{"compound": "RuIrGeSi", "space_group": "P4mm", "system": "(110) slab, d_slab = 4.1 Å", "method": "AM05", "WF [eV]": 4.95}
{"compound": "Mo3ReS8", "space_group": "Cm", "system": "two-dimensional crystal, 1-layer slab", "method": "PBE+D3(BJ)", "WF [eV]": 4.39}
{"compound": "CoNiAl2", "space_group": "P21", "system": "(001) slab, d_slab = 4.6 Å", "method": "DFT-PBEsol", "WF [eV]": 4.41}
{"compound": "Ti2SiGe", "space_group": "P2/m", "system": "(110) slab, d_slab = 9.1 Å", "method": "BLYP", "WF [eV]": 4.16}
{"compound": "β-Sn-type indium antimonide", "system": "(100) slab, d_slab = 14.9 Å", "method": "DFT-r2SCAN", "WF [eV]": 4.31, "expt.": "InSb (F-43m): work function = 4.77 eV (300 K, photoelectric emission)"}
{"compound": "CrB-type tungsten monoboride", "system": "(001) slab, d_slab = 6.2 Å", "method": "DFT-PBE", "WF [eV]": 4.49}
{"compound": "WGeSi", "system": "(100) thin film, ~8 Å thick, outermost Ge replaced by Ta", "method": "DFT-PBE", "WF [eV]": 4.40}
{"compound": "palladium diselenide (PdSe2)", "space_group": "Pa-3", "system": "(110) slab, d_slab = 9.0 Å", "method": "DFT-PBE", "WF [eV]": 4.85, "expt.": "PdSe2 (puckered pentagonal layered, Pbca): work function = 4.88 eV (film, 20 layers, Kelvin probe force microscopy)"}
{"compound": "WCrSi4", "space_group": "C2/m", "system": "(010) slab, d_slab = 9.4 Å", "method": "DFT-PBE", "remark": "doubtful", "WF [eV]": 4.87}
{"compound": "HfTi2N2O", "space_group": "I4mm", "system": "(110) surface, 4.3 Å film", "method": "DFT-PBEsol", "WF [eV]": 2.65}
{"compound": "MoAlSi", "space_group": "P3212", "system": "(0001) surface, 8.8 Å film", "method": "DFT-r2SCAN", "WF [eV]": 4.06}
{"compound": "B32 LiCd", "system": "(111) slab, d_slab = 15.3 Å", "method": "BLYP", "WF [eV]": 3.59}
{"compound": "RuAsP", "space_group": "Pmn21", "system": "(100) surface, 5.8 Å film", "method": "DFT (LDA)", "WF [eV]": 4.93}
{"compound": "Ti2CoCuSb2", "space_group": "R3m", "system": "(11-20) slab, d_slab = 8.4 Å", "method": "DFT-r2SCAN", "WF [eV]": 4.45}
{"compound": "NbWS2Se2", "system": "two-dimensional crystal", "method": "PBEsol+SOC", "remark": "doubtful", "WF [eV]": 5.81}
{"compound": "In4Sn", "space_group": "C2/m", "system": "(010) surface, 5.3 Å film", "method": "DFT (LDA)", "WF [eV]": 4.24}
{"compound": "nickel monoboride (NiB)", "system": "(001) thin film, ~9 Å thick, outermost B replaced by P", "method": "revPBE", "WF [eV]": 4.63}
{"compound": "Si3C", "space_group": "R3m", "system": "(11-20) surface, 6.6 Å film", "method": "DFT (LDA)", "WF [eV]": 4.87}
{"compound": "HfTi5N6", "space_group": "C2/m", "system": "(100) slab, d_slab = 4.5 Å", "method": "DFT-PBEsol", "WF [eV]": 3.37}
{"compound": "SrNi2Ge2", "space_group": "I4/mmm", "system": "(101) slab, d_slab = 11.5 Å", "method": "DFT-PBE", "WF [eV]": 4.46}
{"compound": "Fe2PtNi", "space_group": "Pmmm", "system": "(110) surface, 4.3 Å film", "method": "DFT-PBE", "WF [eV]": 4.81}
{"compound": "Ta2Nb3N5", "space_group": "Amm2", "system": "(010) slab, d_slab = 14.8 Å", "method": "DFT-PBE", "WF [eV]": 4.48}
{"compound": "tetragonal Ba122", "system": "(101) slab, d_slab = 7.6 Å", "method": "DFT-r2SCAN", "remark": "doubtful", "WF [eV]": 3.18, "expt.": "BaFe2As2 (122-type iron arsenide, I4/mmm): work function = 1.8 eV ((001) face, photoemission spectroscopy)"}
{"compound": "AlIr", "space_group": "R-3m", "system": "(11-20) slab, d_slab = 5.6 Å", "method": "DFT-r2SCAN", "WF [eV]": 4.65}
{"compound": "TiCu", "system": "(100) thin film, ~8 Å thick, outermost Cu replaced by Al", "method": "vdW-DF-cx", "WF [eV]": 3.47}
{"compound": "FeCoNi", "space_group": "Imm2", "system": "(010) slab, d_slab = 8.8 Å", "method": "DFT-PBEsol", "WF [eV]": 4.77}
{"compound": "VGeSn", "space_group": "Fdd2", "system": "(010) surface, 6.7 Å film", "method": "DFT-PBE", "remark": "doubtful", "WF [eV]": 4.22}
{"compound": "LaSn2", "space_group": "Cmmm", "system": "(100) slab, d_slab = 9.1 Å", "method": "DFT-PBEsol", "remark": "doubtful", "WF [eV]": 3.54}
{"compound": "Bi2Te2Se", "system": "neutral bismuth-on-tellurium antisite (Bi_{Te}) in a sheet, 35 atoms/cell", "method": "TPSS", "remark": "doubtful", "WF [eV]": 5.41}
{"compound": "Hf4CN", "space_group": "Cmmm", "system": "(010) slab, d_slab = 15.1 Å", "method": "DFT-PBEsol", "WF [eV]": 3.45}
{"compound": "marcasite-type FeSe2", "space_group": "Pnnm", "system": "(100) surface, 16.5 Å film", "method": "DFT-r2SCAN", "WF [eV]": 4.66}
{"compound": "arsenic (As)", "space_group": "Cmce", "system": "two-dimensional crystal, thickness of 4 layers", "method": "DFT (LDA)", "remark": "doubtful: the k-mesh, or the interpolation on it, may be too coarse", "WF [eV]": 4.53, "expt.": "As (R-3m): work function = 3.75 eV (photoelectric)"}